| compound | symmetry | case | measured | theory | remark | volume [Å3/atom] |
|---|---|---|---|---|---|---|
| CaCo₂SiGe | Fmm2, No. 42 | - | - | DFT (r2SCAN) | - | 15 |
| silicon phosphide (SiP) | I4mm, No. 107 | - | SiP (Cmc21): volume 20.64 Å³/atom (293 K, diffraction) | HISS | - | 16 |
| ScAu2Sn | P4/mmm | - | - | DFT (LDA) | - | 18 |
| Mg₃Zn₂Sn | P4/mmm, No. 123 | - | - | PET-MAD-S 1.6 (machine-learned potential) | - | 19 |
| ZrNbGa | I4/mmm, No. 139 | - | - | DFT (r2SCAN) | - | 19 |
| Pt7Ni2 | P-31m | at 7.5 GPa | - | BEEF-vdW | - | 15 |
| CaMg₅P₄ | P3̄m1, No. 164 | - | - | DFT (r2SCAN) | - | 20 |
| PdPtNi₂ | P4/mmm, No. 123 | - | - | EAM (force field) | - | 13 |
| Sc₂Au₂CuAg | I4/mmm, No. 139 | - | - | BEEF-vdW | - | 18 |
| Pb₂Sn₂SeTe₃ | R3m, No. 160 | +1% biaxial strain in the (0001) plane | - | MACE-MPA-0 (machine-learned potential) | - | 33 |
| Ga7P2Bi3Sb2 | R3m | - | - | DFT (r2SCAN) | - | 28 |
| Ga₂Sb | P6₃/mmc, No. 194 | +2.4% uniaxial strain along [0001] | - | PET-OMAD-S (machine-learned potential) | - | 22 |
| Ag4Au2In | Cm | - | - | DFT (r2SCAN) | - | 18 |
| In5AlSb6 | R3 | - | - | DFT-PBEsol | - | 34 |
| CoNiAs | P6̄2m, No. 189 | - | - | DFT-PBEsol | - | 12 |
| W₂MoS₆ | Cm, No. 8 | +1.2% biaxial strain in the (001) plane | - | PET-OMat-S+D3(BJ) (machine-learned potential) | - | 18 |
| MoPtS₂Se₂ | P6̄m2, No. 187 | - | - | HSE06+D3(BJ) | - | 18 |
| α-quartz silica | P3₂21, No. 154 | - | volume 12.56 Å³/atom (diffraction) | DFT-PBEsol | - | 13 |
| zinc-blende aluminum phosphide | F4̄3m, No. 216 | -2.4% biaxial strain in the (111) plane | - | DFT (r2SCAN) | - | 20 |
| Sc₃Pt₂Ga | P4/mmm, No. 123 | - | - | r2SCAN+SOC | - | 18 |
| K₃ClBr₂ | P3̄m1, No. 164 | - | - | rSCAN | - | 34 |
| zirconium dioxide (ZrO₂) | Pca2₁, No. 29 | - | volume 11.28 Å³/atom (diffraction) | DFT-PBEsol | doubtful: two programs disagree under PBEsol | 11 |
| BeCu2Cl4 | I-42m | at 8 GPa | - | PET-OMat-S (machine-learned potential) | - | 17 |
| V₄Cr | R3̄m, No. 166 | at 12 GPa | - | PET-OMAD-S (machine-learned potential) | - | 12 |